First-principles data

r2SCAN+SOC gives AuAg2Zn (P4/mmm) an average volume per atom of 16 Å³/atom. non-SCC DFTB (tight binding) gives gamma-silicon nitride (Fd-3m) (biaxially strained by +3% in the (111) plane) a strain energy per atom of 20.91 meV/atom and a mean in-plane stress (negative in compression) of 11.48 GPa. When ZnTe (F-43m) is measured, the volume is 28.08 Å³/atom (diffraction). HSE06 predicts that ZnTe (zinc telluride) (P6422) has an average volume per atom of 26 Å³/atom. LDA predicts that LaIrRh (Imma) has a formation enthalpy of -0.7 eV/atom. PBEsol predicts that Zr3ON (R-3) has a bulk modulus K of 200 GPa. PBEsol predicts that RbBeP (P-6m2) has a calculated direct gap Eg,dir of 0.974 eV. r2SCAN+rVV10 predicts that PbMn2I6 (C2/m) has a formation enthalpy of -1.1 eV/atom. PET-OMat-S (machine-learned potential) predicts that LaAuZnP2 (P3m1) (remark: without LO-TO splitting) has a highest-frequency Γ mode without LO–TO splitting of 261 cm-1. HSE06 gives Fr2AgYBr2Cl4 (I4/mmm) a calculated band-gap energy of 4.9 eV. PBEsol+DMFT gives L12 Ni3Ge a largest screened d-shell local moment in the paramagnetic phase of 0.083 μB, a largest instantaneous d-shell magnetic moment of 1.004 μB and a mass enhancement factor of 1.556. DSH predicts that Hg3Ga3Te2SeI3 (P31m) has a calculated band-gap energy of 1.9 eV. PBEsol gives ScLiO2 (P63/mmc) an average volume per atom of 12 Å³/atom.